Computed values

* LuCuSn (P6_3/mmc, #194): r2SCAN cell volume per atom 20 Å³/atom
* RbKNb2O6 (R3m, #160): r2SCANh magnetic moment 0.0 μ_B/atom
* LaIr2 (Fd-3m): PBE cell volume per atom 19 Å³/atom; vs measured: volume 18.92 Å³/atom (diffraction)
* V4C2N (P6_3/mmc, #194): r2SCAN calculated bandgap energy 0.0 eV
* Na2CoTiO4 (P2/c): r2SCAN+U E_form -2.3 eV per atom
* MoOsSi (Pnma, #62), non-spin-polarized: r2SCAN theoretical density 12.28 g/cc, cohesion energy 6.41 eV per atom, density of states at the Fermi level 0.656 per eV per atom
* Pb2Te2O7 (Ima2): r2SCANh calculated bandgap energy 2.4 eV
* LiCuMnS2 (Fdd2, #43): r2SCAN E_form -0.9 eV per atom
* Y12Pd2Tl3 (I4/mmm, #139): r2SCAN magnetic moment 0.0 μ_B/atom
* PbVO3 (P4mm, #99): r2SCAN+U+rVV10 highest magnetic moment on any atom 0.71 Bohr magnetons, μ_0M_s 0.00 T, energy of the lowest non-ferromagnetic order relative to the ferromagnetic state -19 meV per magnetic atom
* MnCrCl4 (Fdd2, #43): r2SCAN theoretical density 3.07 g/cc, formation energy with respect to competing phases 19 meV/atom, cohesion energy 3.48 eV per atom
* CuMnS2 (Pna2_1, #33): r2SCAN magnetic moment 1.0 μ_B/atom
* MnFeCo3 (I4mm): r2SCAN highest magnetic moment on any atom 3.38 Bohr magnetons, μ_0M_s 2.35 T, Fermi-level spin polarization magnitude 40 %, energy of the lowest non-ferromagnetic order relative to the ferromagnetic state 117 meV per magnetic atom
* Y3Bi4O8Cl5 (P4mm, #99): r2SCAN+rVV10 VB1–VB2 splitting at the VBM 1.14 eV, smallest energy separation to the next band among states near the valence band maximum 0.99 eV
* cupric sulfide (P-3m1, #164): HSE06 calculated bandgap energy 0.0 eV
* AgBiO2 (R-3m, #166): r2SCAN theoretical density 7.88 g/cc, formation energy with respect to competing phases 102 meV/atom, cohesion energy 3.47 eV per atom
* LiSrSF (P4/nmm): r2SCAN calculated min. direct gap 4.21 eV
* Pa2Mo2O11 (P-1, #2): r2SCAN cell volume per atom 15 Å³/atom
* rubidium lead trichloride (Pnma, #62): HSE06 calculated bandgap energy 4.4 eV
* ZrBrCl (Pnma, #62): r2SCAN+D3 E_form -1.8 eV per atom
* silver aluminum disulfide (P3m1, #156): PBE cell volume per atom 19 Å³/atom; vs measured: volume 18.14 Å³/atom (diffraction)
* Hf2Au (I4/mmm, #139): r2SCAN E_form -0.5 eV per atom
* GdScWO6 (P321, #150): r2SCAN+U (remark: the magnetic order is undecided) highest magnetic moment on any atom 6.85 Bohr magnetons, μ_0M_s 0.71 T, energy of the lowest non-ferromagnetic order relative to the ferromagnetic state 0.0 meV per magnetic atom
* caesium tetrachloromercurate (C222_1, #20): r2SCAN+rVV10 cell volume per atom 35 Å³/atom; vs measured: Cs2HgCl4 (Pnma): volume 35.38 Å³/atom (diffraction)